Calculated properties

In the lab, K2SiF6 (Fm-3m) shows an optical gap of 9.6 eV (powder, 7.3 K, exciton peak in synchrotron VUV luminescence excitation spectrum). At the HSE06@PBE level, cubic K₂SiF₆ shows a calculated band-gap energy of 9.5 eV.
Measurements on unstrained TiO2 (P42/mnm) find a volume of 10.41 Å³/atom (diffraction). At the Buckingham (force field) level, trigonal TiO₂ (No. 152) (-0.8% [11̄00] uniaxial strain) shows a volume per atom of 21 A^3/atom.
At the PET-OMAD-S (machine-learned potential) level, Pb2SSe (P4/mmm) shows a K_0 of 50 GPa.
According to DFT-PBEsol, a two-dimensional crystal of MoSTe (uniaxial strain of +1% parallel to the shortest primitive vector) (remark: doubtful) has a conduction band minimum below the vacuum level of 4.8 eV.
When Sb2Te3 (R-3m) is measured, the formation enthalpy is -56.5 kJ/mol, or -0.117 eV/atom (rhombohedral, 298 K). At the SevenNet-l3i5+D3(BJ) (machine-learned potential) level, Sb2Te3 (R-3m) shows an E_form of -0.1 eV/atom.
According to PBE0@PBE, orthorhombic GeSiO₄ (No. 65) (biaxially strained by +3% in the (001) plane, cell otherwise fixed) has a calculated smallest valence-to-conduction band gap at the same k-point of 5.121 eV.
At the DFT (LDA) level, 4H-Au shows a total DOS at the Fermi energy of 0.298 states/eV per atom.
In experiments on ZnS (phase not stated), the static permittivity is 8.3 (300 K). At the DFT-PBEsol level, 4H-ZnS shows a static dielectric constant κ of 9.
At the BLYP level, MnFePtCo5 (Pmmm) (-3.6% uniaxial strain along [001], other dimensions held) shows an electronic DOS in a window of about ±0.2 eV centered on the Fermi energy of 1.544 states/eV per atom, an electron spin polarization in an energy window around E_F of 8.97 % and a maximum atom-resolved spin moment of 2.431 μ_B.
In the lab, MgSiO3 (enstatite, Pbca) shows a formation enthalpy of -1546.8 kJ/mol (298 K). According to SevenNet-0 (machine-learned potential), MgSiO3 (R32) has an E_form of -2.6 eV/atom.
According to PBE+D3(BJ), trigonal Mo₂Se₃Te (No. 156) ((0001) plane strained biaxially by +1.5%) has an a-axis length of 3.381 Å, a length of lattice vector c of 12.89 Å, a calculated density of 7.242 g cm⁻³, a mean nearest-neighbor separation of 2.571 Å, a smallest first-neighbour distance of molybdenum of 2.537 Å and a d_max from Mo to its first coordination shell of 2.709 Å.
At the DFT-r2SCAN level, orthorhombic CdHgSTe (No. 25) ((001) plane strained biaxially by +1%) shows a d_max from Cd to its first coordination shell of 2.816 Å and a strain perpendicular to the (001) plane of -1.467 %.
At the HSEsol level, BSbO4 (P3121) shows a calculated smallest valence-to-conduction band gap at the same k-point of 4.066 eV.
According to DFT-PBEsol, TaCu (R-3m) has a volume per atom of 15 A^3/atom.
Measurements on MgTiO3 (R-3) find a formation enthalpy of -1572.6 kJ/mol (trigonal, 298 K). At the DFT (LDA) level, geikielite (MgTiO₃) (No. 148) (remark: doubtful: it includes the strain energy of another functional's geometry) shows an E_form of -3.2 eV/atom.
In the lab, unstrained AlTaO4 (C2/m) shows a volume of 11.73 Å³/atom (diffraction). At the DFT (LDA) level, orthorhombic AlTaO₄ (No. 65) ((100) plane strained biaxially by +2%) shows a volume per atom of 10 A^3/atom.